Simulation summary

DFT-r2SCAN predicts that zinc blende CoO [F-43m] has an atomic volume of 11.4 Å³ per atom. In the lab, CoO (Fm-3m) shows a volume of 9.71 Å³/atom (diffraction). DFT-r2SCAN gives triclinic FeCu3GeS5 [P1] an atomic volume of 18.2 Å³ per atom.